Simulation summary

Compound  Symmetry  Case  expt.  Functional  Result
platinum ditelluride  I4/mmm  -  PtTe2 (1T monolayer, P-3m1): band gap = 0.51 eV (monolayer, film, scanning tunneling spectroscopy)  rVV10  calculated band gap 0.00 eV
ZnGa2SnN4  I-42m  same cell size and shape as ZnGa2GeN4  -  PBEsol0  calculated band gap 3.02 eV
CsAuAlF6  C2  -  -  SevenNet-0 (machine-learned potential)  E_f -2.47 eV per atom
Ga2AlAsSb2  P3m1  ε_[0001] = +2.25%, uniaxial  -  LDA  N(E) within ~0.2 eV of EF 0.034 states/eV per atom; strain energy 4.380 meV/atom; axial stress under uniaxial loading (tensile positive) 2.401 GPa
ordered ZnSn0.5Si0.5N2  I-4  biaxially strained by +2% in the (001) plane  -  MACE-MPA-0 (machine-learned potential)  strain energy 5.398 meV/atom; mean in-plane stress σ∥ (positive = tensile) 3.442 GPa
lithium azide  R-3m  -  -  PBEsol  CBM effective mass 1.64 mₑ
SnS2  Pna21  -  -  r²SCAN+D3(BJ)-ATM  average volume per atom 27.4 Å^3/atom
ordered YOI0.75Br0.25  Cm  -  -  SevenNet-0+D3(BJ) (machine-learned potential)  average volume per atom 24.7 Å^3/atom